Simulation summary

Formula	Space group	System	Method	Remark	Result	lab value
ordered Ge<sub>1.5</sub>SnSi<sub>0.5</sub>N<sub>4</sub>	Pm	-	rev-vdW-DF2	-	CBM effective mass 0.22 m₀	-
MnMgS<sub>3</sub>	R-3	Cr substitutional on Mn (Cr<sub>Mn</sub>), site fraction 1/6	DFT-PBEsol	-	a-axis lattice constant 6.071 Å; lattice constant c 16.52 Å; mean distance between the dopant and its 6 nearest neighbours 2.325 Å; volumetric strain based on volume per atom 0.087 %	-
ZnLi<sub>2</sub>Si<sub>3</sub>	Cm	As substitutional on Si (As<sub>Si</sub>) (next to 3 Li and 4 Si), site fraction 1/12	DFT-PBE	-	a-axis lattice constant 7.108 Å; cell length b 4.102 Å; lattice constant c 6.558 Å; mean distance between the dopant and its 7 nearest neighbours 2.697 Å; volumetric strain based on volume per atom 1.760 %	-
GeSi<sub>2</sub>N<sub>4</sub>	Pm	B substitutional on Si (B<sub>Si</sub>) (site 1 of 4), site fraction 1/8	DFT-PBE	doubtful: it includes the strain energy of another functional's geometry	substitution energy 2.74 eV	-
Zr2SiGe	Pmn21	(100) surface, 7.6 Å film	r²SCAN+D3(BJ)	-	surface energy γ 2.02 J/m²	-
SiHfO<sub>4</sub>	P4/nbm	-	revPBE	doubtful: it includes the strain energy of another functional's geometry	ΔE<sub>f</sub> -2.81 eV/atom	SiHfO4 (I41/amd): formation enthalpy = -2050 kJ/mol (powder, 298 K, drop solution calorimetry)
ZrGeTe<sub>4</sub>	Cmc2<sub>1</sub>	(110) facet, d<sub>slab</sub> = 3.8 Å	DFT (LDA)	-	electron affinity 4.12 eV	-
TiMoAl6	C2/m	-	DFT-PBE	without LO-TO splitting	top zone-centre optical mode 362 cm^-1	-
ordered ZnSe<sub>0.5</sub>Te<sub>0.5</sub>	P3m1	-	DFT-PBEsol	-	elastic constant C<sub>13</sub> 32.40 GPa; elastic constant C<sub>33</sub> 110.6 GPa; elastic constant C<sub>44</sub> 20.87 GPa	-
willemite-II Si<sub>3</sub>N<sub>4</sub>	-	C substitutional on N (C<sub>N</sub>), site fraction 1/16	DFT (LDA)	-	total spin magnetic moment of the cell 1 μB; largest local magnetic moment (spin contribution) 0.480 μB	-
AuAgTe4	P2/c	Br substituting for Te (3-fold site), 1 in 16	DFT (LDA)	-	calculated E<sub>LUMO</sub> − E<sub>HOMO</sub> 0.000 eV	-
Zn<sub>5</sub>CdS<sub>6</sub>	P3m1	neutral S vacancy (V<sub>S</sub>) (site 6 of 6), 36 atoms per supercell, pure elements as reference	DFT (LDA)	doubtful: it includes the strain energy of another functional's geometry	defect formation enthalpy ΔH<sub>f</sub> 4.30 eV	-